DFT results

Calculations on Co2Pt2NiAl (C2/m) (-1.5% axial strain in the [001] direction) with GGA-PBEsol yield a mean atomic volume of 12.4 Å3/atom. With GGA-PBEsol, we obtain for ZnPbO3 (R32) (R32 configuration, 57% heteroatomic pairs) a mean atomic volume of 12.3 Å3/atom. With rev-vdW-DF2, we obtain for Ge3AsO4F3 (R3) a mean atomic volume of 16.7 Å3/atom. Calculations on Rh7Ag (Fm-3m) (+1.2% isotropic strain within the (001) plane) with PET-MAD-S 1.6 (machine-learned potential) yield a mean atomic volume of 14.2 Å3/atom. With PET-OMAD-S (machine-learned potential), we obtain for MgHgSe2 (I-42d) a mean atomic volume of 27.4 Å3/atom. Calculations on tungsten carbide (P4/nmm) (+1.5% isotropic strain within the (100) plane) with GGA-PBEsol yield a mean atomic volume of 10.5 Å3/atom. In experiments on unstrained WC (P-6m2), the volume is 10.38 Å³/atom (300 K, diffraction). With MACE-MPA-0 (machine-learned potential), we obtain for Zr4CN (Cmmm) a mean atomic volume of 16.6 Å3/atom. Calculations on ZnAl2SnN4 (Cm) with r²SCAN yield a mean atomic volume of 11.9 Å3/atom. With GGA-PBEsol, we obtain for LaOs4As12 (Im-3) (at 9 GPa) a mean atomic volume of 17.4 Å3/atom. Calculations on Pt2CoAl2 (I4/mmm) with GGA-PBEsol yield a mean atomic volume of 14.0 Å3/atom. Calculations on delta-Pd2Al3 with PET-OMat-S (machine-learned potential) yield a mean atomic volume of 16.3 Å3/atom. Calculations on NbPt6Zn (P4/mmm) with GGA-PBEsol yield a mean atomic volume of 14.9 Å3/atom. With GGA-PBEsol, we obtain for Hf3Zr3Ge2Si (P-62m) a mean atomic volume of 19.2 Å3/atom. Calculations on C20H17N3O3 (P1) (under an applied pressure of 1.5 GPa) with SCAN+rVV10 yield a mean atomic volume of 8.5 Å3/atom. In the lab, C20H17N3O3 (P1) at ambient pressure shows a volume of 10.45 Å³/atom (293 K, diffraction). With GGA-PBEsol, we obtain for AgRa2ReO6 (Fm-3m) a mean atomic volume of 15.2 Å3/atom. With GGA-PBEsol, we obtain for Ba4MgZn3Ge4 (Imm2) a mean atomic volume of 27.5 Å3/atom.